| compound | space group | system | theory | calculated smallest direct gap [eV] | lab value |
|---|---|---|---|---|---|
| (11-20) HgSbP surface | No. 156 | 7.7 Å thick layer | EV93 | 0.564 | - |
| (11-20) LiAgC2 surface | No. 187 | 3.8 Å thick layer | DFT (r2SCAN) | 3.389 | - |
| (001) YSeO3F surface | No. 14 | 10.6 Å thick layer | hybrid DFT (HSE06) | 5.479 | - |
| ordered Mg0.4Cd0.6Te | No. 119 | - | DFT (r2SCAN) | 1.806 | Mg0.4Cd0.6Te (alloy, F-43m): band gap 2.35 eV (film, 5 K) |
| zinc(II) selenide | No. 59 | - | DFT (PBEsol) | 1.254 | ZnSe (F-43m): band gap 2.7 eV (p-type) |
| (110) Ba4TeI4 surface | No. 12 | 9.2 Å thick layer | HISS+SOC | 0.232 | - |
| Cd2HgZn2S5 | Cm | - | hybrid DFT (HSE06) | 1.953 | - |
| (001) cubic calcium zirconium hexafluoride surface | - | 12.8 Å thick layer | hybrid DFT (HSE06) | 8.880 | - |